| compound | space group | system | method | compression modulus [GPa] | observed |
|---|---|---|---|---|---|
| ZnTe | F-43m | +1% biaxial strain in the (111) plane | DFT (PBEsol) | 49 | ZnTe (zinc blende (ZnTe-I), F-43m): bulk modulus 50.6 GPa (powder, high-pressure XRD) |
| Sr3CaO4 | Pm-3m | - | PET-OMAD-S (machine-learned potential) | 94 | - |
| alpha-NiS | P63/mmc | - | DFT (r2SCAN) | 146 | bulk modulus 156 GPa (NiAs type, diamond-anvil powder XRD) |
| TaVN2 | P-6m2 | - | DFT (PBEsol) | 351 | - |
| Hg2TeS | P-4m2 | - | DFT (PBEsol) | 49 | - |
| zinc-blende InP | F-43m | +1.5% biaxial strain in the (111) plane | DFT (PBEsol) | 61 | unstrained InP (cubic, F-43m): bulk modulus 71 GPa |
| K4IF3 | Pm-3m | - | PET-OMAD-S (machine-learned potential) | 20 | - |
| B2 RhAl | Pm-3m | at 6 GPa | DFT-LDA | 254 | - |